With rev-vdW-DF2, we obtain for a 2D form of trigonal Pb₃Si₂C₃ (space group P3m1) (1 layer) (remark: doubtful) a cleavage energy of 0.61 J/m2.
Calculations on a 2D form of 1T-SnSSe (1 layer) with r2SCAN (remark: doubtful) yield an ionization energy of 6.31 eV.
With PET-MAD-S 1.6+D3(BJ) (machine-learned potential), we obtain for Hg2SeTe (space group R3m) a volume of 32.0 Å³/atom.
With PBE, we obtain for a W_Hf center in orthorhombic ordered Hf₀.₅Ti₀.₅GeSi (space group F222) (16.7% W) a density of states within about 0.4 eV of the Fermi level of 0.332 states/eV per atom.
Calculations on the (112̄0) face of trigonal PtAs₂ (space group P3̄m1) (3.6 Å film) with PBE yield a surface energy of 0.34 J/m2.
Calculations on a 2D form of monoclinic CrPt₃Se₈ (space group P2/m) (2 layers) with LDA yield a density of states within about 0.2 eV of the Fermi level of 0.305 states/eV per atom, a spin polarisation near the Fermi level of 44.93 % and a largest spin moment on one atom of 2.521 μB.
Calculations on orthorhombic SnGe₂Si₂₁ (space group Cmm2) with PBE yield a density of 2.637 g/cm³, a mean distance to the nearest neighbour of 2.374 Å, a lattice constant a of 9.527 Å, a lattice constant b of 11.72 Å, a lattice constant c of 9.627 Å and a mean distance from Ge to its 4 nearest neighbours of 2.430 Å.
Calculations on monoclinic ordered W₀.₇₅Mo₀.₂₅Te₀.₂₅Se₁.₇₅ (space group Pm) with PBE+D3(BJ) yield a mean distance from Te to its 3 nearest neighbours of 2.793 Å and a mean distance from Se to its 3 nearest neighbours of 2.564 Å.
With r2SCAN+D3(BJ), we obtain for a 2D form of rhombohedral BiAsSe₂Te (space group R3m) (2 layers) (remark: doubtful) an electron affinity of 4.90 eV.
With HSE06@PBE, we obtain for the (001) face of monoclinic PtPdSe₂S₂ (space group P2₁/c) (11.2 Å film) an electron affinity of 4.86 eV.
Calculations on orthorhombic Zn₃O₂S (space group Imm2) with MACE-MPA-0 (machine-learned potential) yield a formation energy of -1.24 eV/atom.
Calculations on a 2D form of ordered GeS₀.₅Se₀.₅ with PBEsol yield an ionization energy of 4.38 eV.
With PBE, we obtain for the (110) face of cubic Li₃Cd (space group Fm3̄m) (9.3 Å film) a density of states within about 0.2 eV of the Fermi level of 0.557 states/eV per atom.
Experiment gives K2PtCl6 (Fm-3m) a volume of 25.18 Å³/atom (98 K, diffraction). With PET-OMat-S (machine-learned potential), we obtain for antifluorite K2PtCl6 (space group Fm-3m) a volume of 27.9 Å³/atom.
Experimentally, undoped InSb (zincblende, F-43m) has a band gap of 0.18 eV (298 K). With PBE, we obtain for a neutral Sb vacancy in zinc-blende InSb (space group F-43m) (32-atom cell) a theoretical widest gap near the Fermi level of 0.214 eV and a theoretical gap between filled and empty levels of 0.000 eV.
Calculations on a Pb_In center (site 1 of 3) in trigonal ordered In₀.₇₅Ga₀.₂₅Se₀.₇₅S₀.₂₅ (space group P3m1) (under +3% of biaxial strain in the (0001) plane (on the ordered crystal's own axes), 1 in 12) with PBE+D3(BJ) yield a substitution energy of 1.18 eV.
Calculations on tetragonal ordered Zr₀.₇₅Ti₀.₂₅O₂ (space group I4̄2m) with GW (G0W0 from PBE) yield a theoretical band gap of 5.12 eV.
Calculations on hexagonal SrAuAs (space group P6₃/mmc) with MACE-MPA-0 (machine-learned potential) yield a volume of 25.4 Å³/atom.
Calculations on a Ga_V center in trigonal MoVS₃Se (space group P3m1) (1 in 4) with PBE+D3(BJ) yield a substitution energy of 3.21 eV.
Calculations on Hf substituting for Zr in ZrCo2 (space group Fd-3m) (25% Hf) with MS2 yield a density of states within about 0.4 eV of the Fermi level of 1.197 states/eV per atom.
Calculations on a Va_Ta[0] center (12-fold site) in tetragonal Ta₅As₄ (space group I4/m) (27-atom cell) with PBEsol yield a mean outward shift of the defect site's first shell of neighbours of -0.041 Å and a largest shift of a host atom of 0.059 Å.
Calculations on a 2D form of GeSSe with r2SCAN+D3(BJ)-ATM yield an ionization energy of 6.06 eV.
With r2SCAN, we obtain for the (100) face of D022 VNi₃ (8.7 Å film) (remark: doubtful: it includes the strain energy of another functional's geometry) a surface energy of 2.97 J/m2.
Calculations on orthorhombic AuAg₉Bi₂ (space group Cmmm) with PBEsol yield a formation energy of 0.04 eV/atom.
With PET-OMAD-S (machine-learned potential), we obtain for the (100) face of tetragonal Zr₄CAs₄ (space group I4/mmm) (9.3 Å film) a surface energy of 0.68 J/m2.
Calculations on the (100) face of tetragonal PbSrNb₂O₆ (space group I4̄2m) (5.7 Å film) with PBE yield a work function of 2.92 eV.
With PET-OMAD-S (machine-learned potential), we obtain for monoclinic In₂AlPSb₂ (space group Cm) a shear modulus (Hill average) of 23.56 GPa, a Young's modulus (Hill average) of 61.20 GPa, a Poisson's ratio (Hill average) of 0.299, a Vickers hardness (empirical estimate) of 3.558 GPa, a longitudinal speed of sound in a polycrystal of 4.044 km/s and a transverse speed of sound in a polycrystal of 2.167 km/s.
Calculations on In2Ga3As5 (space group C2) with PBEsol (remark: doubtful) yield an elastic Debye temperature of 271.4 K.
With HSE06, we obtain for monoclinic ordered AlP₀.₂As₀.₈ (space group Cm) a theoretical widest gap near the Fermi level of 2.110 eV and a theoretical gap between filled and empty levels of 2.110 eV.
Calculations on a Br_Se center in trigonal ordered GaTe₀.₂₅Se₀.₂₅S₀.₅ (space group P3m1) (1 in 4) with PBE+D3(BJ) yield a lattice constant a of 3.787 Å, a lattice constant c of 15.83 Å, a mean distance from the doped site to its 3 nearest neighbours of 2.728 Å and a change in volume per atom of 0.562 %.
Calculations on the (110) face of tetragonal ordered Mg₀.₅Hg₀.₅S (space group P4/mmm) (8.1 Å film) with LDA yield a theoretical band gap of 0.00 eV.
With PBE, we obtain for a Bi_Sn center in a sheet of SnPS₃ (1 in 6) a work function of 4.39 eV.